Calculated properties

Formula; Space group; Case; Functional; Result; measured
t-zirconium(IV) oxide; -; (100) in-plane biaxial strain of +1%; WC; mean atomic volume 11.2 Å3/atom; unstrained ZrO2 (P42/nmc): volume 11.16 Å³/atom (diffraction)
Ag₂YMg; Fm3̄m; -; PBEsol; "c44 23.29 GPa; νH 0.378; polycrystalline longitudinal sound velocity 3.896 km/s; polycrystalline transverse sound velocity 1.724 km/s; Debye temperature from elastic wave velocities 211.8 K"; -